Compound & Space group & Case & Method & Remark & Result & lab value \\
\hline
Mo$_4$SSe$_6$Te & P3m1, No. 156 & - & MVS & - & calculated widest gap near the Fermi level 0.294 eV; calculated gap between filled and empty levels 0.294 eV & - \\
Al$_5$P$_2$Sb$_3$ & I$\bar{4}$m2, No. 119 & $\mathrm{V_{Al}}$ (q = 0) (site 2 of 3), 50-atom supercell & PBEsol+D3(BJ) & doubtful: the moment doesn't fit the electron count, so bands are partly filled on this k-mesh & calculated widest gap near the Fermi level 0.326 eV; calculated gap between filled and empty levels 0.000 eV & - \\
layered LiNbO$_2$ & - & $\mathrm{Mn_{Li}}$, dopant: Mn, 5.56% & HSE06 & - & calculated widest gap near the Fermi level 2.119 eV; calculated gap between filled and empty levels 0.000 eV; net spin moment of the cell 4 μB; largest spin moment on one atom 4.466 μB & - \\
Cd$_3$S$_3$Te$_4$Zn$_4$ & R3m, No. 160 & $\mathrm{P_{S}}$ (site 2 of 3), site fraction 1/9 & HSE06 & - & calculated widest gap near the Fermi level 1.021 eV; calculated gap between filled and empty levels 0.000 eV & - \\
LaScGeO5 & No. 15 & S-on-O substitution (S_O) (site 1 of 3), S doping level: 10% & HISS+SOC & - & calculated widest gap near the Fermi level 4.140 eV; calculated gap between filled and empty levels 4.140 eV & - \\
MgBe2S3 & Cc & Se substituting for S (next to 2 Be), 1 in 18 & HSE06 & - & calculated widest gap near the Fermi level 4.050 eV; calculated gap between filled and empty levels 4.050 eV & - \\
O$_2$Sr & Cmcm, No. 63 & $\mathrm{Bi_{Sr}}$, site fraction 1/12 & HSE06 & - & calculated widest gap near the Fermi level 1.691 eV; calculated gap between filled and empty levels 1.691 eV; net spin moment of the cell 1 μB; largest spin moment on one atom 0.350 μB & - \\
21R-SiC & R3m & Br substituting for C (site 1 of 7), 3.57% Br & HSE06 & - & calculated widest gap near the Fermi level 1.297 eV; calculated gap between filled and empty levels 0.000 eV & undoped SiC (21R, R3m): band gap 2.86 eV (exciton energy gap, at 4.2 or 6 K) \\
MgS$_3$Zn$_2$ & P6$_3$mc, No. 186 & - & DSH & - & calculated widest gap near the Fermi level 4.386 eV; calculated gap between filled and empty levels 4.386 eV & - \\
B$_2$MnO$_6$Sn & R$\bar{3}$, No. 148 & $\mathrm{Ni_{B}}$, site fraction 1/8 & PBEsol & - & calculated widest gap near the Fermi level 0.605 eV; calculated gap between filled and empty levels 0.000 eV & - \\
MoO$_3$-II & P2$_1$/m, No. 11 & $\mathrm{Zn_{Mo}}$, dopant: Zn, 25% & LDA & - & calculated widest gap near the Fermi level 0.954 eV; calculated gap between filled and empty levels 0.144 eV & undoped MoO3 (Pnma): optical gap 3.05 eV (approximate) \\
C$_2$CsN$_5$ & C2/c, No. 15 & $\mathrm{Al_{C}}$ (2-fold site), site fraction 1/8 & HSE06 & - & calculated widest gap near the Fermi level 2.229 eV; calculated gap between filled and empty levels 2.229 eV; net spin moment of the cell 1 μB; largest spin moment on one atom 0.578 μB & - \\
CdHg$_5$Te$_6$ & P3m1, No. 156 & $\mathrm{V_{Te}}$ (q = 0) (site 5 of 6), 36-atom supercell & HSE06 & - & calculated widest gap near the Fermi level 0.255 eV; calculated gap between filled and empty levels 0.255 eV & - \\
S$_5$Se$_5$Sn$_4$Ti & - & $\mathrm{P_{S}}$ (site 1 of 5) in a sheet, site fraction 1/10 & HSE06 & - & calculated widest gap near the Fermi level 0.618 eV; calculated gap between filled and empty levels 0.000 eV & - \\
Al$_6$InN$_8$Sc & C2/m, No. 12 & $\mathrm{P_{N}}$ (site 3 of 4), dopant: P, 6.25% & HSE06 & - & calculated widest gap near the Fermi level 1.962 eV; calculated gap between filled and empty levels 1.962 eV & - \\
InN$_6$Sc$_2$Y$_3$ & P2/m, No. 10 & - & LDA & - & calculated widest gap near the Fermi level 0.313 eV; calculated gap between filled and empty levels 0.313 eV & - \\
Ag$_4$O$_4$STe & P2$_1$3, No. 198 & - & AM05 & - & calculated widest gap near the Fermi level 0.939 eV; calculated gap between filled and empty levels 0.939 eV & - \\
Br$_6$CdMn$_2$ & - & ultrathin sheet & HSE06 & - & calculated widest gap near the Fermi level 4.173 eV; calculated gap between filled and empty levels 4.173 eV; largest spin moment on one atom 4.640 μB & - \\
Al$_2$HgSeTe$_3$ & P1, No. 1 & - & revTPSS & - & calculated widest gap near the Fermi level 1.353 eV; calculated gap between filled and empty levels 1.353 eV & - \\
BaP$_{10}$Si$_7$ & P1, No. 1 & - & HSE06 & - & calculated widest gap near the Fermi level 1.407 eV; calculated gap between filled and empty levels 1.407 eV & - \\
CaMg$_2$S$_3$ & Immm, No. 71 & $\mathrm{V_{Mg}}$ (q = 0), 30-atom supercell & r2SCANh & doubtful: the moment doesn't fit the electron count, so bands are partly filled on this k-mesh & calculated widest gap near the Fermi level 3.885 eV; calculated gap between filled and empty levels 0.000 eV; net spin moment of the cell 0.750 μB; largest spin moment on one atom 0.257 μB & - \\
ilmenite O$_3$SnZn & - & $\mathrm{Mo_{Zn}}$, site fraction 1/8 & HSE06 & doubtful: the moment doesn't fit the electron count, so bands are partly filled on this k-mesh & calculated widest gap near the Fermi level 2.265 eV; calculated gap between filled and empty levels 0.000 eV; net spin moment of the cell 3 μB; largest spin moment on one atom 1.994 μB & undoped O3SnZn (R-3): optical gap 3.7 eV (at an unstated temperature, by optical absorption) \\
SSe$_5$Zn$_6$ & Pmm2, No. 25 & $\mathrm{Cd_{Zn}}$ (site 3 of 4), site fraction 1/24 & PBEsol & - & calculated widest gap near the Fermi level 1.243 eV; calculated gap between filled and empty levels 1.243 eV & - \\
LaScSe$_4$Tl$_2$ & P2/m, No. 10 & $\mathrm{Hf_{Sc}}$, site fraction 1/4 & r2SCAN & - & calculated widest gap near the Fermi level 1.150 eV; calculated gap between filled and empty levels 0.000 eV & - \\
LaMoO4F & C2/m & S substituting for O (site 1 of 3), 1 in 16 & PBEsol0 & - & calculated widest gap near the Fermi level 4.675 eV; calculated gap between filled and empty levels 4.675 eV & - \\
HfS$_8$Sn$_2$Zr & C2/m, No. 12 & $\mathrm{As_{S}}$ (next to 1 Hf, 1 Sn and 1 Zr), site fraction 1/32 & DSH & - & calculated widest gap near the Fermi level 1.061 eV; calculated gap between filled and empty levels 1.061 eV; net spin moment of the cell 1 μB; largest spin moment on one atom 0.350 μB & - \\
SrSiO3 & Pm-3m & Mg substituting for Sr, 1 in 8 & CAM-B3LYP & - & calculated widest gap near the Fermi level 8.241 eV; calculated gap between filled and empty levels 8.241 eV & - \\
cubic O$_2$Zn & - & $\mathrm{Cd_{Zn}}$, site fraction 1/16 & HSE06 & - & calculated widest gap near the Fermi level 4.381 eV; calculated gap between filled and empty levels 4.381 eV & O2Zn (Pa-3): band gap 4.6 eV (nanostructure, optical absorption) \\
CaIrO3-type MgO$_3$Si & - & $\mathrm{Bi_{Si}}$, dopant: Bi, 25% & r2SCAN & - & calculated widest gap near the Fermi level 3.432 eV; calculated gap between filled and empty levels 0.791 eV & undoped MgO3Si (enstatite, Pbca): band gap 8.8 eV (300 K, normal-incidence specular reflectance) \\
brownmillerite In$_2$O$_5$Sr$_2$ & - & $\mathrm{Hg_{In}}$ (6-fold site), site fraction 1/8 & HSE06 & doubtful & calculated widest gap near the Fermi level 0.972 eV & - \\
In3Ga3P4As2 & Pmm2 & - & GW (G0W0@r2SCAN) & - & calculated widest gap near the Fermi level 1.305 eV; calculated gap between filled and empty levels 1.305 eV & - \\
F$_6$NiPb & R$\bar{3}$, No. 148 & - & r2SCAN & - & calculated widest gap near the Fermi level 1.053 eV; calculated gap between filled and empty levels 1.053 eV & - \\